Simulation summary

HfMo2N (space group Cmmm) by HSE06 => volume 14.4 Å³ per atom
Ca3PIBr2 (space group P4/mmm) by HSE06 => volume 30.7 Å³ per atom
RbYS2 (space group P63/mmc), (10-10) biaxial strain, ε = +0.75% by r2SCAN50+SOC => volume 27.3 Å³ per atom; vs lab value: unstrained RbYS2 (R-3m): volume 26.95 Å³/atom (302 K, diffraction)
SrCu2Al (space group R-3m) by r2SCAN => volume 21.1 Å³ per atom
Hf2TiZr6Ag3 (space group Cmmm) by mBEEF => volume 20.6 Å³ per atom
Ga5In3Sb8 (space group P3m1) by PBEsol => volume 30.8 Å³ per atom
HfRu2TiO8 (space group Cmmm) by PET-OMAD-S (machine-learned potential) => volume 10.9 Å³ per atom
La5Nb2O12 (space group C2/m) by HSE06 => volume 15.5 Å³ per atom
Al3GaSb4 (space group P-43m) by PBEsol => volume 29.0 Å³ per atom
CaMgPb (space group P4/nmm), at 2 gigapascals by rMS-RPBEl => volume 28.0 Å³ per atom
Sr3CaF8 (space group Pm-3m) by r2SCAN => volume 15.5 Å³ per atom
Ta2Nb2CN (space group P3m1), (0001) biaxial strain, ε = +1% by PET-MAD-S 1.6 (machine-learned potential) => volume 13.9 Å³ per atom
NiCuTe (space group F-43m) by TM => volume 15.9 Å³ per atom
GaAgTe4 (space group P2/m), at 1 gigapascals by PBEsol => volume 25.5 Å³ per atom
Hf2TiTaN (space group P4/mmm) by MS-PBEl => volume 16.3 Å³ per atom
strontium peroxide (space group Pna21) by PET-MAD-S 1.6 (machine-learned potential) => volume 14.8 Å³ per atom; vs lab value: SrO2 (I4/mmm): volume 13.76 Å³/atom (diffraction)